Compound, Symmetry, Case, measured, Functional, Cell volume per atom [A^3/atom]
Co2PSbZr2, R3m, at p = 3 GPa, -, SevenNet-l3i5 (machine-learned potential), 17
Al2PAs, R3m, -, -, GFN1-xTB (tight binding), 21
NiAs-type ScTe, -, (0001) plane strained biaxially by +3%, -, PBEsol, 25
AlCu, P-6m2, -, AlCu (C2/m): volume = 14.03 Å³/atom (diffraction), PET-OMat-S (machine-learned potential), 14